## Sr2AsN3 (Cmc21), without spin polarization
DFT (r2SCAN) results
formation energy from the elements: -0.63 eV atom⁻¹

## ScCrTaO7 (P1)
r2SCAN+rVV10 results
calculated energy band gap: 2.10 eV

## YThCo2 (I41md)
DFT (r2SCAN) results
calculated energy band gap: 0.00 eV

## cubic LaCuO3
hybrid DFT (HSE06) results
cell volume per atom: 11.3 Å³ per atom
measured: LaCuO3 (P4/mmm): volume = 11.59 Å³/atom (diffraction)

## Fe2HfO5 (Cmcm)
DFT (r2SCAN) results
formation energy from the elements: -2.40 eV atom⁻¹

## BaMg2Sc2N4 (C2/m)
DFT (r2SCAN) results
cell volume per atom: 14.6 Å³ per atom

## Cr2Se2S (P21/m)
r2SCAN+rVV10 results
mass density: 5.11 g/cm³
decomposition energy (negative if stable): -1 meV per atom
atomisation energy per atom: 4.11 eV atom⁻¹

## OsCu2Zn3 (100) surface (Cmmm)
DFT (r2SCAN) results
surface energy σ: 1.64 J m⁻²

## AuCAs (P-1)
r2SCAN+rVV10 results
cell volume per atom: 17.2 Å³ per atom

## Ti2WO6 (Pnnm)
r2SCAN+U results
net magnetic moment μ: 0.00 μB/atom

## NiVF4 (Cmmm)
r2SCAN+U results
net magnetic moment μ: 0.17 μB/atom

## NbVF6 (P-1)
r2SCAN+U results
mass density: 3.70 g/cm³
decomposition energy (negative if stable): 5 meV per atom

## Fe9F31 (P1)
r2SCAN+U results
highest magnetic moment on any atom: 4.08 μB
μ0M: 0.11 T
E(lowest non-FM order) − E(FM): -142 meV per magnetic atom

## LiCu5Al6Te12 (C2)
DFT (r2SCAN) results
cell volume per atom: 27.8 Å³ per atom

## Ag12Au17 (I-43m)
DFT (r2SCAN) results
formation energy from the elements: 0.03 eV atom⁻¹

## Bi6TcO12 (P-1)
DFT (r2SCAN) results
mass density: 8.84 g/cm³
atomisation energy per atom: 4.18 eV atom⁻¹

## MnFeIn2O6 (P-6m2)
r2SCAN+U results
bulk elastic modulus: 188 GPa

## NaCa3Mn4Te8 (R-3m)
DFT (r2SCAN) results
net magnetic moment μ: 1.19 μB/atom

## Y2Co3 (Cmce)
DFT (r2SCAN) results
highest magnetic moment on any atom: 1.74 μB
μ0M: 0.00 T
abs((N_↑ − N_↓)/(N_↑ + N_↓)) at EF: 0.00 %
E(lowest non-FM order) − E(FM): -10.4 meV per magnetic atom

## Nd2TiVO6 (P21/c)
hybrid DFT (HSE06) results
remark: 4f moments left out
highest magnetic moment on any atom: 2.11 μB
μ0M: 0.00 T
E(lowest non-FM order) − E(FM): -11 meV per magnetic atom

## LaTiRuO6 (P312)
hybrid DFT (HSE06) results
calculated smallest direct gap: 2.86 eV

## ScNi2Pd4 (P21/m)
DFT (r2SCAN) results
remark: the magnetic order is undecided
highest magnetic moment on any atom: 0.87 μB
μ0M: 0.19 T
abs((N_↑ − N_↓)/(N_↑ + N_↓)) at EF: 49 %
E(lowest non-FM order) − E(FM): 0.0 meV per magnetic atom

## K2GeH6 (Fm-3m)
DFT (r2SCAN) results
remark: the crystal is unstable
mean ΔE for complete H2 loss: 0.05 eV per molecule

## Mn2NiCuSb2 (F-43m)
DFT (r2SCAN) results
mass density: 7.34 g/cm³
decomposition energy (negative if stable): 3 meV per atom
atomisation energy per atom: 3.61 eV atom⁻¹
DOS at EF: 0.17 per eV per atom